Calculated properties

fluorite-type AuGa2 / r²SCAN / elastic constant C33: 105 GPa / elastic constant C44: 25.3 GPa / elastic constant C66: 25.3 GPa
rubidium tetrachlorocuprate in Cmce / PBE / elastic constant C33: 19.7 GPa / elastic constant C44: 10.1 GPa / elastic constant C66: 5.1 GPa
perovskite potassium tantalate / AM05 / elastic constant C33: 447 GPa / elastic constant C44: 99.9 GPa / elastic constant C66: 99.9 GPa [experiment: C44 109 GPa (at room temperature)]
KAl3(SO4)2(OH)6 in R-3m / LAK / elastic constant C33: 80.5 GPa / elastic constant C44: 49.0 GPa / elastic constant C66: 73.0 GPa